Calculated properties

crystal	symmetry	case	theory	remark	result	measured
TbRu2B2	I4/mmm	-	r2SCAN	without LO-TO splitting	highest zone-center phonon frequency 580 cm-1	-
monoclinic Cs$_2$PbZn$_2$O$_4$	C2/m	-	PBEsol	without LO-TO splitting	highest zone-center phonon frequency 475 cm-1	-
FrScSe2	R-3m	-	r2SCAN	without LO-TO splitting	highest zone-center phonon frequency 265 cm-1	-
Hg2Zn2TeS3	Cm	-	HSE06	doubtful	hole mass (harmonic mean over directions) 0.417 m_e	-
tetragonal CrMnAl	I4mm	-	MACE-MPA-0 (machine-learned potential)	-	formation energy -0.2 eV/atom	-
In2TeN	P4/mmm	-	HSE06	doubtful: it includes the strain energy of another functional's geometry	energy of mixing from InTe and InN in the Fm-3m structure 886.1 meV/atom	-
EuOF	R-3m	-	PBEsol+SOC	-	computed band gap 0.0 eV	-
rhombohedral ordered Cd$_{0.2}$Hg$_{0.4}$Zn$_{0.4}$Se	R3m	biaxially strained by +3.6% in the (0001) plane, cell otherwise fixed	Stillinger-Weber (force field)	-	lowest optical phonon at the zone centre (negative if imaginary) 30.23 cm⁻¹	-
cubic SrY$_2$O$_4$ (strontium yttrate)	Fd$\bar{3}$m	-	HSE06	-	computed smallest direct gap 5.542 eV; hole mass (harmonic mean over directions) 1.463 m_e	SrY2O4 (Pnma): band gap 6.1 eV (vacuum-ultraviolet reflectance)
tetragonal CaCo$_2$SiSn	I4mm	-	LDA	doubtful: it includes the strain energy of another functional's geometry	formation energy -0.5 eV/atom	-
monoclinic AuBO$_2$	C2/c	-	rVV10	-	volume 13 Å³/atom	-
tetragonal AlPS$_4$ (aluminium thiophosphate)	I$\bar{4}$	(001)-plane biaxial strain: +1%	LDA	-	volume 21 Å³/atom	unstrained AlPS4 (P222): volume 23.99 Å³/atom (diffraction)